Ba2Zr2Pd3O8 (barium zirconium palladium oxide) in I4/mmm was studied in DFT (LDA) (remark: doubtful: it includes the strain energy of another functional's geometry), where its formation energy equals -2.02 eV atom⁻¹.
CaMnGe2O6 in C2/c was studied in PBE+U, where its atomic volume equals 12.9 Å^3/atom.
hcp Al in P63/mmc was studied in RPBE, where its calculated band gap equals 0.00 eV. Experiment gives Al (Fm-3m) a band gap of 0 eV (a metal, no gap).
Within DFT (LDA), rock-salt MnS (at the lattice parameters of CdS) (remark: without LO-TO splitting) is found to have a maximum zone-center phonon frequency (no LO-TO splitting) of 67 cm⁻¹. Measurements on unstrained MnS (rock salt, Fm-3m) find a highest zone-centre phonon of 185 cm⁻¹ (infrared reflectance).
Within r2SCAN+D3(BJ), zinc-blende CdS in F-43m (-1.5% biaxial strain in the (001) plane, other dimensions held) is found to have an energy relative to the unstrained structure of 5.089 meV per atom and an average in-plane normal stress (+ tensile, − compressive) of -2.128 GPa.
fluorite-type CoSi2 in Fm-3m was studied in DFT (LDA) (remark: without LO-TO splitting), where its maximum zone-center phonon frequency (no LO-TO splitting) equals 348 cm⁻¹.
SrAg2BiP (strontium silver bismuth phosphide) in I4mm was studied in DFT (LDA), where its electronic DOS in a window of about ±0.2 eV centered on the Fermi energy equals 0.449 states/eV per atom.
Within DFT-r2SCAN, Be3Cd2Zn2Te7 (beryllium cadmium zinc telluride) in R3m (remark: doubtful: it includes the strain energy of another functional's geometry) is found to have a formation energy of -0.45 eV atom⁻¹.
TaSiC2 in P3m1 (on the lattice of VSiC2) was studied in DFT-PBE, where its electronic DOS in a window of about ±0.2 eV centered on the Fermi energy equals 0.258 states/eV per atom.
Within DFT-PBE, a 2D slab of VSeTe (isotropic in-plane strain of -0.5%) is found to have an ionisation energy of 5.20 eV.
Within PET-OMat-S (machine-learned potential), ordered NiP0.5As0.5 in Amm2 ([010] axis strained uniaxially by +4.5%) is found to have an atomic volume of 13.7 Å^3/atom.
Within PBE+D3(BJ), Hg3AsSe4I in P63mc (+3.38% shear deformation between [1-100] and [11-20]) is found to have a calculated E_g (direct) of 1.109 eV.
SrCo9Sn2 intermetallic in P4/mbm was studied in DFT-PBE, where its maximum atom-resolved spin moment equals 1.540 μB.
ordered Sn1.5Ge0.5C in P63mc (under biaxial strain of -2.25% in the (0001) plane) was studied in PET-OMat-S (machine-learned potential), where its energy relative to the unstrained structure equals 2.554 meV per atom and its average in-plane normal stress (+ tensile, − compressive) equals -0.762 GPa.
Within PET-OMAD-S (machine-learned potential), ordered In0.75Al0.25N in P3m1 is found to have an atomic volume of 14.2 Å^3/atom.
Within HSE06@PBE, ordered ZnTe0.5Se0.5 in P-4m2 is found to have a calculated E_g (direct) of 1.695 eV. Measurements on ZnTe0.5Se0.5 (alloy, F-43m) find a band gap of 2.12 eV.
Within DFT-PBEsol, Si3As4 in P31c (-3.6% biaxial strain in the (0001) plane, other dimensions held) (remark: without LO-TO splitting) is found to have a maximum zone-center phonon frequency (no LO-TO splitting) of 429 cm⁻¹.
ordered Ge0.5Si0.5C in R3m (under 1.5 GPa pressure) was studied in PBE+D3(BJ), where its relative volume variation equals -21.83 %.
K4ScTaCl12 (potassium scandium tantalum chloride) in R-3m was studied in PET-MAD-S 1.6 (machine-learned potential), where its lowest optical phonon frequency at Γ (imaginary shown as negative) equals -57.83 cm⁻¹.
Within PBE0@PBE, wurtzite InP in P63mc (+3.6% uniaxial strain along [0001]) is found to have a calculated E_g (direct) of 1.695 eV. As measured, InP (P63mc) has a band gap of 1.42 eV (nanostructure, 300 K, photoluminescence).
Within DFT-r2SCAN, HfWN in Cm is found to have an atomic volume of 13.4 Å^3/atom.
fcc Ag (under 9 GPa pressure) was studied in rSCAN, where its calculated band gap equals 0.00 eV. Experimentally, Ag (Fm-3m) at ambient pressure has a band gap of 0 eV (a metal, no gap).
ScAgKCsCl6 in F-43m was studied in DFT-PBE, where its atomic volume equals 29.0 Å^3/atom.
tetragonal BaFe2As2 in I4/mmm (+2.4% biaxial strain in the (001) plane, other dimensions held) was studied in DFT (LDA), where its electronic DOS in a window of about ±0.2 eV centered on the Fermi energy equals 0.608 states/eV per atom.